Simulation summary

r2SCAN+rVV10 run on rhombohedral GaNOZn (space group R3m, rhombohedral) finished: energy of formation = -1.19 eV per atom
r2SCAN+rVV10 run on cubic Ba₁₂Ga₃O₄ (space group Im3̄, cubic) finished: energy of formation = -1.34 eV per atom
r²SCAN run on orthorhombic N₃TaTh (space group Pnma, orthorhombic) finished: energy of formation = -1.71 eV per atom
r2SCAN+rVV10 run on trigonal CdS₃Sr₂ (space group P3̄m1, trigonal) finished: energy of formation = -1.88 eV per atom
r2SCAN+rVV10 run on trigonal Ba₂Cu₂Mn (space group P3̄m1, trigonal) finished: energy of formation = 0.03 eV per atom
r²SCAN run on rhombohedral CaGd₃N₈Tb₄ (space group R3̄m, rhombohedral) finished: energy of formation = -1.71 eV per atom
GGA-PBEsol run on hexagonal O₅OsTl₂ (space group P6₃/m, hexagonal) finished: energy of formation = -0.95 eV per atom
r²SCAN run on tetragonal Ba₄GeSe₂ (space group I4̄2d, tetragonal), ISPIN = 1 finished: energy of formation = -1.59 eV per atom
r²SCAN run on monoclinic O₂Sc₂Te (space group P2₁/m, monoclinic) finished: energy of formation = -3.06 eV per atom
HSEsol run on CuIn17Sb6S36 (space group Pm) finished: energy of formation = -0.52 eV per atom
r2SCANh run on orthorhombic Cu₂Se₄SiSr (space group I222, orthorhombic) finished: energy of formation = -0.90 eV per atom
r2SCANh run on triclinic La₃Mo₆O₂₄Pb (space group P1, triclinic) finished: energy of formation = -2.47 eV per atom
r²SCAN run on K2CdZnP2 (space group Pmmn) finished: energy of formation = -0.53 eV per atom
r2SCAN+rVV10 run on orthorhombic Ca₂GeI₂Sr (space group F222, orthorhombic) finished: energy of formation = -1.31 eV per atom
r²SCAN run on tetragonal Al₂GeHf (space group I4/mmm, tetragonal) finished: energy of formation = -0.38 eV per atom
r²SCAN run on ScGe (space group Pnma) finished: energy of formation = -0.88 eV per atom
r2SCANh run on triclinic Cd₅CuMg₁₇S₂₄Tl (space group P1, triclinic) finished: energy of formation = -1.38 eV per atom
HSE06+D3 run on trigonal Ga₈GeMg₇S₈Se₁₂ (space group P3m1, trigonal) finished: energy of formation = -1.05 eV per atom
HSE run on rhombohedral NiO₃Sn (space group R3c, rhombohedral) finished: energy of formation = -1.58 eV per atom
r²SCAN run on ZnO (space group Cmmm) finished: energy of formation = -1.55 eV per atom [experiment: ZnO (zincite, P63mc): formation enthalpy = -348.3 kJ/mol (298 K)]
r²SCAN run on ZrPt2Cu (space group Pmmn) finished: energy of formation = -0.90 eV per atom
rev-vdW-DF2 run on tetragonal NbPdSTa₆ (space group P4/nmm, tetragonal) finished: energy of formation = -0.30 eV per atom
r2SCANh run on triclinic Cd₇InP₁₆ (space group P1, triclinic) finished: energy of formation = -0.18 eV per atom
r2SCAN+U run on monoclinic FeO (space group C2/c, monoclinic) finished: energy of formation = -1.43 eV per atom [experiment: FeO (Fm-3m): formation enthalpy = -272 kJ/mol (powder, tabulated thermochemical value)]
r²SCAN run on monoclinic Co₂PSi (space group P2₁/c, monoclinic) finished: energy of formation = -0.50 eV per atom
r2SCAN+rVV10 run on SiOS3 (space group R-3) finished: energy of formation = -1.05 eV per atom
DFT-LDA run on monoclinic GaIr₅Nb₃Ta (space group P2/m, monoclinic) finished: energy of formation = -0.51 eV per atom
HSE run on triclinic CuO₆V₂ (space group P1̄, triclinic) finished: energy of formation = -2.03 eV per atom
r²SCAN run on orthorhombic O₁₄Os₃Sn₄ (space group Cmmm, orthorhombic) finished: energy of formation = -1.49 eV per atom
r²SCAN run on trigonal Bi₂CdIr₁₁NiPtSn₁₂ (space group P3m1, trigonal) finished: energy of formation = -0.21 eV per atom
r²SCAN run on monoclinic O₄PdZr (space group P2/c, monoclinic) finished: energy of formation = -2.00 eV per atom
HSE run on rhombohedral Ga₅Li₃N₆ (space group R3m, rhombohedral) finished: energy of formation = -0.50 eV per atom